An ultrathin sheet of 2H-stannic sulfide in No. 164 (number of layers: 4) was studied in optB88-vdW, where its conduction band minimum below the vacuum level equals 5.82 eV. Experiment gives SnS2 (P-3m1) an electron affinity of 4.24 eV.

C2CoNiO6 in No. 148 was studied in PBE, where its maximum atom-resolved spin moment equals 2.568 μ_B.

S2Se2VW in No. 156 was studied in LDA (remark: doubtful: it includes the strain energy of another functional's geometry), where its formation enthalpy equals -0.86 eV per atom.

Within PBE, the (11-20) surface of CuPt-ordered AlGaAs2 in R3m (8.1 Å film) is found to have a mean NN distance of 2.468 Å, a separation of the film's two opposite outermost atomic planes of 6.628 Å and a min. internuclear distance of 2.450 Å.

Within PBE, Se5Te4 in No. 1 (remark: doubtful: it includes the strain energy of another functional's geometry) is found to have a formation enthalpy of 0.02 eV per atom.

O substituting for N (site 10 of 16) in Si5Ge7N16 in P1 (1 in 16) was studied in PBEsol (remark: doubtful: it includes the strain energy of another functional's geometry), where its ΔE_sub equals -0.09 eV.

Within LAK, a Ge(Ga) center in ordered Ga0.25Al0.75N in No. 156 (on 1 of 4 sublattice sites) is found to have a ΔE_sub of 3.47 eV.

Within SevenNet-l3i5 (machine-learned potential), Mg4Zn2CdO7 in C2/m is found to have a G_VRH of 73.06 GPa, an E_VRH of 189.3 GPa, a highest Gamma-point phonon wavenumber of the calculated cell of 557.4 cm-1, an E_mix (ref. Mg4Zn3O7 and Mg4Cd3O7, both C2/m) of 16.16 meV/atom, a Voigt-Reuss-Hill Poisson ratio ν_VRH of 0.295 and a polycrystalline longitudinal sound velocity of 7.004 km/s.

The (001) surface plane of sodium metaantimonite in No. 15 (film thickness 8.7 Å) was studied in r2SCAN, where its valence band maximum below the vacuum level equals 4.78 eV.

A neutral S(i) center in ordered Na0.5Li1.5S in No. 227 (24 atoms per supercell) was studied in optB88-vdW, where its M_tot per cell equals 1.984 μ_B and its maximum atom-resolved spin moment equals 0.540 μ_B.

Within PBE, an ultrathin sheet of HfS5SeSn2 is found to have a valence band maximum below the vacuum level of 6.17 eV.

The (010) surface plane of Al2AsGaSb2 in No. 44 (film thickness 6.4 Å) was studied in PBEsol, where its surface energy σ equals 0.71 J/m².

Within LDA, the (010) surface plane of GeSiTi in No. 43 (film thickness 4.3 Å) is found to have a mean density of states in a window of roughly ±0.2 eV centred on EF of 0.753 states/eV per atom.

Within PET-OMat-S (machine-learned potential), the (100) surface plane of IrSSb in No. 31 (film thickness 11.5 Å) is found to have a surface energy σ of 1.23 J/m².

The (110) surface plane of B3 aluminium antimonide (film thickness 8.8 Å) was studied in HSE06@PBE, where its conduction band minimum below the vacuum level equals 3.81 eV. Experiment gives it an electron affinity of 3.6 eV ((110) face, photoelectric threshold minus the band gap).

Within rev-vdW-DF2, a sheet of W2S3Se in Cm (1 layer) is found to have a cleavage energy of 0.43 J/m².

Within rev-vdW-DF2, BiSbV3 in No. 166 is found to have a mean density of states in a window of roughly ±0.4 eV centred on EF of 0.920 states/eV per atom.

delta′-dititanium nitride was studied in PET-MAD-S 1.6 (machine-learned potential), where its formation enthalpy equals -1.48 eV per atom. Experiment gives Ti2N (P42/mnm) a formation enthalpy of -397.4 kJ/mol (handbook value quoted as experimental).

The (111) surface of K2Te in Fm-3m (14.3 Å film) was studied in r2SCAN, where its surface energy σ equals 0.16 J/m².

The (001) surface plane of rock salt zirconium(III) nitride in No. 225 (film thickness 11.5 Å) was studied in PBE, where its mean NN distance equals 2.256 Å, its separation of the film's two opposite outermost atomic planes equals 9.331 Å and its min. internuclear distance equals 2.188 Å.

ordered GaSe0.5S0.5 in No. 12 was studied in HSE06@PBE, where its computed band gap equals 1.96 eV.

The (110) surface of B2 FeCo in Pm-3m (4.0 Å film) was studied in PBE, where its surface energy σ equals 2.23 J/m².

F6GeKRb in No. 156 was studied in HSE06@PBE, where its computed minimum vertical band gap equals 8.118 eV.

A thin film exposing the (001) face of palladium diarsenide (thickness ~9 Å, Bi replacing the outermost As atoms) was studied in r2SCAN, where its workfunction equals 4.43 eV.